Cs2AgSbCl6 double perovskite: calculated and measured properties

### Lattice constant a
| source | value | notes |
|---|---|---|
| experiment | 10.664 Å | 213 K, diffraction |
| experiment | 10.701 Å | powder X-ray diffraction |
| experiment | 10.713 Å | powder X-ray diffraction |
| hybrid DFT (HSE06) | 10.8 Å | calculated |
| PBE0 | 10.79 Å | calculated |
| revPBE+D3 | 10.76 Å | calculated |
| DFT (LDA) | 10.38 Å | calculated |
| r²SCAN+D4 | 10.66 Å | calculated |
| AM05 | 10.69 Å | calculated |
| rev-vdW-DF2 | 10.67 Å | calculated |
| BLYP | 11.1 Å | calculated |
| DFT (r2SCAN) | 10.69 Å | calculated |
| DFT-PBE | 10.84 Å | calculated |
| DFT-PBEsol | 10.57 Å | calculated |
| r²SCANh | 10.7 Å | calculated |
| vdW-DF3-opt2 | 10.62 Å | calculated |
| r²SCAN+rVV10 | 10.62 Å | calculated |

### Highest zone-center phonon (calculated without LO-TO splitting)
| source | value | notes |
|---|---|---|
| experiment | 288 cm⁻¹ | powder, Raman |
| DFT-PBEsol | 268.8 cm⁻¹ | calculated |
| PET-OMAD-S (machine-learned potential) | 267.5 cm⁻¹ | calculated |
| r²SCAN+rVV10 | 279 cm⁻¹ | calculated |
| DFT (r2SCAN) | 270.6 cm⁻¹ | calculated |

### Volume
| source | value | notes |
|---|---|---|
| experiment | 30.32 Å³/atom | 213 K, diffraction |
| PET-OMAD-S+D3(BJ) (machine-learned potential) | 28.42 Å³/atom | calculated |
| PET-MAD-S 1.6+D3(BJ) (machine-learned potential) | 30.15 Å³/atom | calculated |
| DFT-PBEsol | 29.49 Å³/atom | calculated |
| r²SCAN+rVV10 | 29.91 Å³/atom | calculated |
| SevenNet-0 (machine-learned potential) | 32.03 Å³/atom | calculated |
| DFT-PBE | 31.88 Å³/atom | calculated |
| B3LYP | 33.23 Å³/atom | calculated |
| vdW-DF3-opt2 | 29.98 Å³/atom | calculated |
| DFT (LDA) | 27.99 Å³/atom | calculated |
| vdW-DF | 32.65 Å³/atom | calculated |
| optB86b-vdW | 30.18 Å³/atom | calculated |
| DFT (r2SCAN) | 30.58 Å³/atom | calculated |
| hybrid DFT (HSE06) | 31.48 Å³/atom | calculated |
| PBE0 | 31.43 Å³/atom | calculated |